Compound & Space group & Method & Result & measured \\
\hline
SrZnGe3 & I4mm, tetragonal & r2SCAN & Drude plasma energy ħΩ_p 6.44 eV; r.m.s. Fermi speed 10.5 ×10⁵ m/s; ρ·λ 13.5 ×10⁻¹⁶ Ω m²; min. plasma freq. 2.30 eV; ω_p,max 7.71 eV; resistivity–mean free path product along the best axis 9.62 ×10⁻¹⁶ Ω m² & - \\
AuCu3-type ScGa3 & - & r2SCAN & Drude plasma energy ħΩ_p 7.16 eV; r.m.s. Fermi speed 8.78 ×10⁵ m/s; ρ·λ 9.30 ×10⁻¹⁶ Ω m² & - \\
ordered Sr0.5Ca0.5PdGa & P-3m1, trigonal & r2SCAN & Drude plasma energy ħΩ_p 5.33 eV; r.m.s. Fermi speed 6.35 ×10⁵ m/s; ρ·λ 12.3 ×10⁻¹⁶ Ω m²; min. plasma freq. 3.26 eV; ω_p,max 6.11 eV; resistivity–mean free path product along the best axis 9.69 ×10⁻¹⁶ Ω m² & - \\
LaIn5 & Immm, orthorhombic & r2SCAN & Drude plasma energy ħΩ_p 5.57 eV; r.m.s. Fermi speed 8.57 ×10⁵ m/s; ρ·λ 14.3 ×10⁻¹⁶ Ω m²; min. plasma freq. 5.44 eV; ω_p,max 5.77 eV; resistivity–mean free path product along the best axis 13.6 ×10⁻¹⁶ Ω m² & - \\
delafossite palladium cobaltate & - & r²SCAN+U & Drude plasma energy ħΩ_p 3.89 eV; r.m.s. Fermi speed 7.20 ×10⁵ m/s; ρ·λ 23.4 ×10⁻¹⁶ Ω m²; min. plasma freq. 0.40 eV; ω_p,max 4.76 eV; resistivity–mean free path product along the best axis 15.6 ×10⁻¹⁶ Ω m² & plasma energy 4.13 eV (in the basal plane, Drude-Lorentz fit to infrared conductivity) \\
RhPt3Al4 & R3, rhombohedral & r2SCAN & Drude plasma energy ħΩ_p 4.25 eV; r.m.s. Fermi speed 4.58 ×10⁵ m/s; ρ·λ 13.4 ×10⁻¹⁶ Ω m²; min. plasma freq. 4.12 eV; ω_p,max 4.50 eV; resistivity–mean free path product along the best axis 12.2 ×10⁻¹⁶ Ω m² & - \\
YRh6Ge4 & P-6m2, hexagonal & r2SCAN & Drude plasma energy ħΩ_p 3.13 eV; r.m.s. Fermi speed 4.10 ×10⁵ m/s; ρ·λ 22.4 ×10⁻¹⁶ Ω m²; min. plasma freq. 2.95 eV; ω_p,max 3.45 eV; resistivity–mean free path product along the best axis 19.1 ×10⁻¹⁶ Ω m² & - \\
Mo2SbSe2 & P21/m & r2SCAN & Drude plasma energy ħΩ_p 2.47 eV; r.m.s. Fermi speed 3.27 ×10⁵ m/s; ρ·λ 28.7 ×10⁻¹⁶ Ω m²; min. plasma freq. 1.18 eV; ω_p,max 3.52 eV; resistivity–mean free path product along the best axis 15.2 ×10⁻¹⁶ Ω m² & - \\
α-CeAl3 & P63/mmc & r2SCAN & Drude plasma energy ħΩ_p 2.75 eV; r.m.s. Fermi speed 2.80 ×10⁵ m/s; ρ·λ 21.7 ×10⁻¹⁶ Ω m²; min. plasma freq. 2.11 eV; ω_p,max 3.71 eV; resistivity–mean free path product along the best axis 13.6 ×10⁻¹⁶ Ω m² & CeAl3 (phase not stated): plasma energy 4 eV (10 K, Drude, unrenormalised, above coherence temperature, optical conductivity) \\
ZrPdZnIn & F-43m, cubic & r2SCAN & Drude plasma energy ħΩ_p 5.00 eV; r.m.s. Fermi speed 7.19 ×10⁵ m/s; ρ·λ 14.1 ×10⁻¹⁶ Ω m² & - \\
MgCo5Zn7 & Imm2, orthorhombic & r2SCAN & Drude plasma energy ħΩ_p 5.08 eV; r.m.s. Fermi speed 7.02 ×10⁵ m/s; ρ·λ 15.2 ×10⁻¹⁶ Ω m²; min. plasma freq. 4.09 eV; ω_p,max 5.59 eV; resistivity–mean free path product along the best axis 12.5 ×10⁻¹⁶ Ω m² & - \\
Sc3Zn2Ga3 & Cmcm, orthorhombic & r2SCAN & Drude plasma energy ħΩ_p 2.67 eV; r.m.s. Fermi speed 3.56 ×10⁵ m/s; ρ·λ 26.1 ×10⁻¹⁶ Ω m²; min. plasma freq. 2.12 eV; ω_p,max 2.98 eV; resistivity–mean free path product along the best axis 21.0 ×10⁻¹⁶ Ω m² & - \\
Ce2Br5F2 & Cmmm & r²SCAN+U & Drude plasma energy ħΩ_p 0.23 eV; r.m.s. Fermi speed 0.29 ×10⁵ m/s; ρ·λ 367 ×10⁻¹⁶ Ω m²; min. plasma freq. 0.12 eV; ω_p,max 0.29 eV; resistivity–mean free path product along the best axis 231 ×10⁻¹⁶ Ω m² & - \\
W3O6(P2O7) & P21/m & r²SCAN+U & Drude plasma energy ħΩ_p 1.35 eV; r.m.s. Fermi speed 6.75 ×10⁵ m/s; ρ·λ 182 ×10⁻¹⁶ Ω m²; min. plasma freq. 0.02 eV; ω_p,max 2.34 eV; resistivity–mean free path product along the best axis 60.6 ×10⁻¹⁶ Ω m² & - \\
Ag4Au5In & P4/mmm, tetragonal & r2SCAN & Drude plasma energy ħΩ_p 7.67 eV; r.m.s. Fermi speed 11.5 ×10⁵ m/s; ρ·λ 10.3 ×10⁻¹⁶ Ω m²; min. plasma freq. 7.65 eV; ω_p,max 7.68 eV; resistivity–mean free path product along the best axis 10.2 ×10⁻¹⁶ Ω m² & - \\
Y2MgMnC & P4/mmm, tetragonal & r2SCAN & Drude plasma energy ħΩ_p 2.10 eV; r.m.s. Fermi speed 2.77 ×10⁵ m/s; ρ·λ 37.0 ×10⁻¹⁶ Ω m²; min. plasma freq. 1.89 eV; ω_p,max 2.19 eV; resistivity–mean free path product along the best axis 34.2 ×10⁻¹⁶ Ω m² & - \\